Calculated properties

When Sn2BaCl6 (#12) is calculated with HSE06+D3, the volume is 29.7 Å3/atom.
We ran r²SCAN+rVV10 on InZnSiAs3 (#8) and found that its volume is 23.4 Å3/atom.
Experimentally, Gd3Ga5O12 (Ia-3d) has a volume of 11.87 Å³/atom (diffraction). We ran BEEF-vdW on GGG garnet and found that its volume is 12.4 Å3/atom.
As measured, NaSr3RuO6 (R-3c) has a volume of 13.94 Å³/atom (diffraction). We ran r²SCAN on NaSr3RuO6 (R-3c) and found that its volume is 14.0 Å3/atom.
Experiment gives Hg3OCl4 (P213) a volume of 24.81 Å³/atom (diffraction). When Hg3OCl4 (#198) is calculated with r²SCAN, the volume is 25.3 Å3/atom.
We ran r²SCAN on Zr4C2O (C2/m) and found that its volume is 14.5 Å3/atom.
When rock-salt hafnium(IV) carbide (#225) is calculated with r²SCAN+rVV10, the volume is 12.4 Å3/atom.
We ran r²SCAN on Ba3SnO5 (P4/ncc) and found that its volume is 19.2 Å3/atom.
When spinel cobalt rhodium oxide is calculated with HSE, the volume is 10.9 Å3/atom.
When MnZn13 (C2/m) is calculated with r²SCAN, the volume is 14.7 Å3/atom.
When GaMg2AgTe4 (#121) is calculated with r²SCAN, the volume is 32.2 Å3/atom.
When Bi2SbSe3 (#164) is calculated with r²SCAN+rVV10, the volume is 29.6 Å3/atom.
When CdCu2GeSeS3 (#8) is calculated with r²SCAN, the volume is 20.6 Å3/atom.
When PdOsSb6 (#12) is calculated with r²SCAN, the volume is 25.8 Å3/atom.
We ran r²SCAN on AgSr2Ge2 (#12) and found that its volume is 26.7 Å3/atom.
We ran r²SCAN+U on Mo5Fe5Sr9NaO30 (#82) and found that its volume is 12.3 Å3/atom.